Calculated properties

Task: estimate the DFT-PBEsol result for tetragonal BaLaMn₂S₅ in P4/mmm (at 4 GPa).
Answer: average DOS within approximately ±0.2 eV of the Fermi level 0.412 states/eV per atom, spin polarisation of the electronic states near the Fermi level -28.82 %, highest spin magnetic moment among all atomic sites 3.172 μ_B, magnetocrystalline anisotropy energy (positive for an easy axis) 0.005 meV atom⁻¹, magnetocrystalline anisotropy energy density (positive for an easy axis) 0.042 MJ/m³ and orbital magnetic moment μL of the most magnetic species 0.015 μ_B

Q: What does DFT-r2SCAN give for trigonal silver indium telluride (AgInTe₂) in P3m1 (+1.6% biaxial strain in the (0001) plane)?
A: The average DOS within approximately ±0.2 eV of the Fermi level is 0.130 states/eV per atom.

Task: estimate the PBEsol+SOC result for monoclinic ZrSnSe₂Te₂ in P2/m.
Answer: average DOS within approximately ±0.2 eV of the Fermi level 0.350 states/eV per atom

Task: estimate the DFT (LDA) result for FeS in P-6m2 (at 3 GPa) (remark: not the ground state).
Answer: average DOS within approximately ±0.2 eV of the Fermi level 1.041 states/eV per atom, ⟨vF⟩ 2.311 10⁵ m/s, spin polarisation of the electronic states near the Fermi level -48.21 %, highest spin magnetic moment among all atomic sites 1.611 μ_B, magnetocrystalline anisotropy energy (positive for an easy axis) 0.385 meV atom⁻¹ and magnetocrystalline anisotropy energy density (positive for an easy axis) 5.196 MJ/m³
Experiment gives FeS (NiAs type, P63/mmc) at ambient pressure a magnetic anisotropy constant of 0.01 MJ/m³. Experiment gives FeS (P-62c) at ambient pressure an ordered moment of 3.21 μB (for Fe).

Q: What does DFT (LDA) give for monoclinic Al₃Te₄ in C2/m (on the lattice of Sc3Te4)?
A: The average DOS within approximately ±0.2 eV of the Fermi level is 0.252 states/eV per atom.

Q: What does DFT-PBEsol give for tetragonal RuIr₈ in I4/mmm (-3% uniaxial strain along [100])?
A: The average DOS within approximately ±0.2 eV of the Fermi level is 0.820 states/eV per atom, the strain energy per atom is 27.66 meV atom⁻¹ and the uniaxial stress σ (positive in tension) is -21.92 GPa.

Q: What does SG4 give for Nb2GeAs3 in P-4m2?
A: The average DOS within approximately ±0.2 eV of the Fermi level is 0.280 states/eV per atom.

Q: What does DFT-PBEsol give for orthorhombic Sr₂Cu₂SiGe₅ in Amm2?
A: The average DOS within approximately ±0.2 eV of the Fermi level is 0.215 states/eV per atom.